Q: What does r2SCAN give for Hf₃Al₃C₅ (space group P6₃/mmc) (+2% (0001) biaxial strain)?
A: The average volume per atom is 12.2 A^3/atom.

Task: estimate the PBEsol result for FeSb3 (space group Im-3) (+4.5% shear strain between [110] and [001]).
Answer: maximum local spin moment 0.925 Bohr magnetons, strain energy Es 5.277 meV per atom and τ 1.586 GPa

Q: What does PBE give for Li2TaSbO6 (space group P4/m)?
A: The formation energy per atom is -2.09 eV per atom.

Task: estimate the PBEsol result for CoAgCu₂Al₆ (space group P3m1) (+0.8% uniaxial deformation along [0001]).
Answer: D(E) averaged from about 0.2 eV below to about 0.2 eV above EF 0.209 states/eV per atom and uniaxial normal stress (compression negative) 1.900 GPa

Task: estimate the MACE-MPA-0 (machine-learned potential) result for Nb₃Mo₃CoAg (space group R3).
Answer: bulk modulus 185 GPa

Q: What does PBEsol give for cubic GaSb?
A: The bulk modulus is 51 GPa.
In the lab, it shows a bulk modulus of 56.5 GPa.

Task: estimate the PBE result for cubic BAs (space group F-43m) (-1.6% biaxial strain in the (001) plane) (remark: without LO-TO splitting).
Answer: highest Γ-point phonon frequency 697 cm-1
In the lab, unstrained BAs (zinc blende, F-43m) shows a highest zone-centre phonon of 698 cm⁻¹ (single crystal, 294 K, Raman spectroscopy).

Q: What does PBE give for HfZr₂CN₂ (space group P3̄m1) (fixed HfNb₂CN₂ cell)?
A: The D(E) averaged from about 0.2 eV below to about 0.2 eV above EF is 0.267 states/eV per atom.

Task: estimate the Stillinger-Weber (force field) result for ordered Hg₀.₅Zn₀.₅Se₀.₅Te₀.₅ (space group R3m).
Answer: lowest zone-center optical phonon frequency (negative if imaginary) 57.66 cm-1

Q: What does PBE+D3(BJ) give for ZrSSe (space group P3m1) (+2.4% uniaxial deformation along [112̄0])?
A: The strain energy Es is 4.500 meV per atom and the uniaxial normal stress (compression negative) is 2.602 GPa.

Q: What does PBE give for B2 ScRu ((001) plane strained biaxially by +1.5%, remaining dimensions unchanged) (remark: without LO-TO splitting)?
A: The highest Γ-point phonon frequency is 198 cm-1.

Q: What does r2SCAN give for ordered In₀.₅Ga₀.₅N (space group R3m)?
A: The lowest zone-center optical phonon frequency (negative if imaginary) is 105.0 cm-1.

Q: What does MACE-MPA-0 (machine-learned potential) give for HfMoCN (space group P3m1)?
A: The bulk modulus is 249 GPa.

Task: estimate the PET-OMAD-S (machine-learned potential) result for In4Ga2AsSb5 (space group P3m1).
Answer: bulk modulus 44 GPa

Task: estimate the SCAN result for Sr3Nb2SnO9 (space group P4/mmm).
Answer: D(E) averaged from about 0.4 eV below to about 0.4 eV above EF 0.169 states/eV per atom

Task: estimate the PBE result for Mn₅Pd₁₅B (space group P4mm).
Answer: lattice parameter a 4.041 Å and length of lattice vector c 19.22 Å

Q: What does r2SCAN give for CaTaPd4P4 (space group C2/m)?
A: The mass density is 7.684 g/cm³, the average nearest-neighbor distance ⟨dNN⟩ is 2.381 Å, the lattice parameter a is 11.18 Å, the cell length b is 3.908 Å, the length of lattice vector c is 8.237 Å and the cell angle beta (conventional cell) is 112.2 deg.

Q: What does PBEsol give for L12 Mg₃Sn?
A: The lowest zone-center optical phonon frequency (negative if imaginary) is 127.0 cm-1.

Task: estimate the r2SCAN result for a freestanding sheet of MoReS₄ (uniaxial ε = +1% along the shortest lattice translation).
Answer: WF 4.45 eV

Task: estimate the SevenNet-0 (machine-learned potential) result for HfVN₂ (space group P6̄m2) (remark: without LO-TO splitting).
Answer: highest Γ-point phonon frequency 581 cm-1

Q: What does vdW-DF-C09 give for WTe₂ (space group Pmn2₁) (+2% uniaxial deformation along [010])?
A: The D(E) averaged from about 0.4 eV below to about 0.4 eV above EF is 0.303 states/eV per atom.

Task: estimate the PET-MAD-S 1.6 (machine-learned potential) result for Sn₂Bi₂Te₅ (space group Cm) (remark: without LO-TO splitting).
Answer: highest Γ-point phonon frequency 125 cm-1

Q: What does EAM (force field) give for FeCo₂Ni (space group P2/m)?
A: The bulk modulus is 164 GPa.

Task: estimate the rev-vdW-DF2 result for CuSnAl₂S₅ (space group P3m1) (under 2 GPa pressure).
Answer: average volume per atom 17.8 A^3/atom